First-principles data

## L12 PtNi3 in Pm-3m
MS2 results
DOS near EF (about ±0.2 eV): 1.109 states/eV per atom
near-EF spin polarization: -69.32 %
largest on-site spin moment: 0.859 μB

## rutile hafnium(IV) oxide
PBE results
volume per atom: 13 Å^3/atom
experimental value: HfO2 (P21/c): volume = 11.53 Å³/atom (diffraction)

## AsF5 in I4/m, +0.5% biaxial strain in the (001) plane
HSE06@PBE results
computed smallest valence-to-conduction band gap at the same k-point: 5.896 eV

## Zn4GeSiO8 in P3m1
SevenNet-0 (machine-learned potential) results
formation energy from the elements: -1.7 eV/atom

## Rh3Si2 in P-3m1
r2SCAN results
volume per atom: 14 Å^3/atom

## willemite-II trisilicon tetranitride
GFN1-xTB (tight binding) results
conduction-band effective mass: 0.76 m0
experimental value: Si3N4 (amorphous): electron mass = 0.5 m_e (film, approximate value)

## InCrO3 in Pna21, no spin
TPSS results
remark: doubtful: it includes the strain energy of another functional's geometry
energy referenced to the state obtained from a ferromagnetic (FM) initial guess: 1548 meV per Cr atom

## GaAl2N2P in P21, uniaxial strain ε = +1% along [100]
PET-OMAD-S (machine-learned potential) results
total energy per atom referenced to zero strain: 0.871 meV per atom
longitudinal stress in uniaxial tension (+) or compression (−): 2.077 GPa

## TiMo2ReTe8 in P-6m2
r2SCAN results
remark: doubtful: it includes the strain energy of another functional's geometry
formation energy from the elements: -0.3 eV/atom

## CsLiBi2O6 in R32
PBE results
computed band gap: 0.0 eV

## Ba6SiGeO10 in I-42m
GLLB-SC results
computed smallest valence-to-conduction band gap at the same k-point: 5.997 eV

## wurtzite aluminium nitride in P63mc, under biaxial strain of +0.75% in the (0001) plane
PET-OMAD-S+D3(BJ) (machine-learned potential) results
total energy per atom referenced to zero strain: 1.607 meV per atom
average in-plane stress (σxx + σyy)/2 (tensile > 0): 3.254 GPa

## ordered Ge0.5Si0.5O2 in I-4, under biaxial strain of +1.2% in the (110) plane
r2SCAN results
computed band gap: 5.5 eV

## MoGe2 in Pnma
PBEsol results
DOS near EF (about ±0.4 eV): 0.145 states/eV per atom

## GeMnO3 in R-3
LDA results
magnetic moment per atom: 0.6 Bohr magnetons per atom

## ordered HfSe1.5S0.5, nanosheet, uniaxial strain of +0.8% parallel to the shortest primitive vector
PBE results
IP: 5.7 eV

## TmFe2SiC in Cmcm
PBE results
formation energy from the elements: -0.6 eV/atom

## tetragonal PbTiO3 in P4mm, +1.6% uniaxial strain along [110]
PBEsol results
average lateral strain: -0.981 %

## Zr4V4W3Re in C2/m, uniaxial strain ε = -2% along [100]
PBE results
volume per atom: 17 Å^3/atom

## WReS2Se2 in P3m1
PBE+D3(BJ) results
formation energy from the elements: -0.5 eV/atom

## Ni5AuZn6 in Pmmm, +1% uniaxial deformation along [100], cell otherwise fixed
PW91 results
DOS near EF (about ±0.4 eV): 0.348 states/eV per atom

## BiAs in F-43m
revPBE results
volume per atom: 39 Å^3/atom

## ordered WSe0.25Te1.75 in Pm, under biaxial strain of +1.5% in the (001) plane
PBE+D3(BJ) results
cell parameter a: 6.291 angstrom
b: 3.513 angstrom
cell parameter along the c axis: 13.28 angstrom
mass per unit volume: 9.666 g cm⁻³
mean NN distance: 2.729 angstrom
minimum distance from Se to its nearest neighbors: 2.648 angstrom

## Hf2ZrS2Se4 in Cm
PET-MAD-S 1.6+D3(BJ) (machine-learned potential) results
volume per atom: 24 Å^3/atom

## TiZrGe2 in P-6m2
r2SCAN+rVV10 results
remark: doubtful: it includes the strain energy of another functional's geometry
formation energy from the elements: -0.4 eV/atom

## 2H-Si0.5Ge0.5, under biaxial strain of -2.4% in the (11-20) plane
GFN1-xTB (tight binding) results
frequency of the lowest Γ-point optical mode (negative values denote imaginary frequencies): 55.27 cm^-1

## SnSi6Ge7 in C2
PET-OMat-S (machine-learned potential) results
volume per atom: 23 Å^3/atom

## ScInN2 in R-3m, +1% biaxial strain in the (0001) plane
LAK results
volume per atom: 13 Å^3/atom

## MnNbC2 in Amm2
PET-OMat-S (machine-learned potential) results
formation energy from the elements: 0.5 eV/atom

## fluorite-type lutetium dihydride
PBE results
frequency of the lowest Γ-point optical mode (negative values denote imaginary frequencies): 957.9 cm^-1

## Mn2PI in Cm, uniaxial strain ε = -3% along [100]
PBE results
largest on-site spin moment: 3.700 μB
total energy per atom referenced to zero strain: 4.997 meV per atom
longitudinal stress in uniaxial tension (+) or compression (−): -2.342 GPa

## Sn3SiO8 in Cmmm, at 5 GPa
LDA results
volume per atom: 11 Å^3/atom